Calculated properties

crystal & symmetry & case & experiment & method & remark & result \\
\hline
tetragonal MgZn2As2P4 & P-42m & - & - & DFT (r2SCAN) & - & DOS within ~0.4 eV of EF 0.234 states/eV per atom \\
cubic ordered CdSe0.25S0.75 & P-43m & - & - & revPBE+D3(BJ) & - & Γ-point frequency of the computational cell's topmost phonon branch 282.4 cm⁻¹; ΔE_mix vs. F-43m CdSe and F-43m CdS 4.161 meV per atom \\
W2S3Se & Pm & sheet, 3 layers & - & PBE+D3(BJ) & doubtful & IP 5.2 eV \\
trigonal ordered Sc0.5Al0.5N & P3m1 & - & - & DFT (PBEsol) & - & unit-cell parameter a 3.328 angstrom; lattice parameter c 5.099 angstrom \\
orthorhombic SnSe & Pnma & free-standing 2D crystal, 4 layers & - & rev-vdW-DF2 & doubtful & cleavage energy 0.5 J/m2 \\
CsCl-type CsH(110) & Pm-3m & 5.4 Å film & - & HSEsol & - & conduction band minimum below the vacuum level 0.6 eV \\
Zr2Ti3N5 & C2/m & (100) surface, 13.5 Å film & - & DFT (PBE) & - & work function Φ 3.6 eV \\
cubic LiMg2Ga & Fm-3m & - & volume 17.72 Å³/atom (diffraction) & PET-MAD-S 1.6 (machine-learned potential) & - & mean atomic volume 18 Å³/atom \\
orthorhombic Hf2TiCN2 & Imm2 & Hf(Ti)^0 center, 30-atom cell, from the pure elements & - & DFT (PBE) & - & E_f -0.1 eV \\
Li3PS4 & I-42m & - & - & PBE0@PBE & - & calculated energy gap 4.8 eV \\
ilmenite-type ZnSnO3 & R-3 & (0001) surface, 14.3 Å film & - & WC & - & IP 6.8 eV \\
V3Si4As2 & C222 & - & - & DFT (LDA) & doubtful: it includes the strain energy of another functional's geometry & E_form -0.4 eV atom⁻¹ \\
trigonal K3ClI2 & P-3m1 & Te(I) center, 1 in 8 & - & DFT (r2SCAN) & doubtful & largest atomic spin magnetic moment 0.651 Bohr magnetons \\
monoclinic In3GaPSbAs2 & Pm & - & - & PBE0 & doubtful: it includes the strain energy of another functional's geometry & ΔE_mix vs. Pmm2 In3GaPAs3 and Pmm2 In3GaPSb3 21.30 meV per atom \\
tetragonal LaMn2Si2(101) & I4/mmm & 11.1 Å film & - & DFT (PBE) & - & work function Φ 4.4 eV \\
Ta2Br5Cl3 & Cm & - & - & PET-OMat-S+D3(BJ) (machine-learned potential) & - & mean atomic volume 27 Å³/atom \\
Sn2Ge2Te3Se & Pm & - & - & PET-MAD-S 1.6 (machine-learned potential) & doubtful: it includes the strain energy of another functional's geometry & ΔE_mix vs. Pmn21 SnGeSe2 and Pmn21 SnGeTe2 16.90 meV per atom \\
monoclinic ordered Mg0.5Cd0.5Se & Cm & - & - & DFT (PBEsol) & - & unit-cell parameter a 7.381 angstrom; b-axis length 4.264 angstrom; lattice parameter c 6.900 angstrom; mass per unit volume 4.506 g/cc; mean nearest-neighbour distance 2.591 angstrom; Se–neighbour distance averaged over the 4 closest atoms 2.604 angstrom \\
orthorhombic Ag2Cu3NiSn2 & Amm2 & Bi(Sn) center (site 1 of 2), 25% Bi & - & DFT (PBEsol) & - & unit-cell parameter a 4.420 angstrom; b-axis length 5.538 angstrom; lattice parameter c 10.14 angstrom; mean distance between the dopant and its 12 nearest neighbours 2.894 angstrom; per-atom volume change ΔV/V0 2.649 % \\
tetragonal ordered WGe0.5Si1.5(110) & P4mm & 4.6 Å film & - & DFT (PBE) & - & work function Φ 4.6 eV \\
monoclinic ordered Ge2.5Si1.5C(010) & Cm & 7.3 Å film & - & DFT (PBE) & - & IP 4.8 eV \\
half-Heusler HfNiSi(110) & - & 4.0 Å film & - & DFT (PBEsol) & - & conduction band minimum below the vacuum level 3.7 eV \\
orthorhombic HfGe2 & Cmcm & - & - & optB86b-vdW & - & DOS within ~0.4 eV of EF 0.277 states/eV per atom \\
rhombohedral GaN(11-20) & R-3m & 9.4 Å film & GaN (P63mc): ionisation energy 7.5 eV (p-type; sum of electron affinity and band gap) & PBE+D3(BJ) & - & IP 4.2 eV \\
rhombohedral GaVC2(11-20) & R3m & 9.8 Å film & - & DFT (PBEsol) & - & IP 4.5 eV \\
4H-SiC(10-10) & - & 10.7 Å film, hydrogen-capped & - & DFT (LDA) & - & conduction band minimum below the vacuum level 2.3 eV \\
tetragonal Ti2TaNi2Al11 & P4mm & V(Al)^0 center (site 7 of 7), 32-atom cell, from the pure elements & - & PET-OMat-S (machine-learned potential) & - & E_f 0.4 eV \\
rhombohedral SrCdF4 & R-3m & Ag(Sr) center, 1 in 4 & - & HSE06@PBE & - & calculated energy of the lowest unoccupied state relative to the highest occupied state 2.612 eV; M_tot per cell 1 Bohr magnetons; largest atomic spin magnetic moment 0.557 Bohr magnetons \\
Ga2TeSe & P63mc & sheet, 3 layers & - & PBE+D3 & - & directionally averaged hole effective mass (harmonic mean) 1.728 mₑ \\
α-quartz SiO2 & P3221 & (0001) surface, 9.1 Å film & - & DFT (PBEsol) & - & mean nearest-neighbour distance 1.595 angstrom; height difference between the highest and lowest nuclei in the film 8.161 angstrom; minimum distance between any two atoms 1.525 angstrom \\
orthorhombic ordered Sn0.5Si0.5O2 & Pmn21 & - & - & HSE06@PBE & - & calculated Eg (direct) 3.540 eV \\
trigonal ordered In0.75Ga0.25N & P3m1 & S(N) center (site 4 of 4), 1 in 16 & - & SevenNet-l3i5 (machine-learned potential) & - & substitution energy E_sub -0.3 eV \\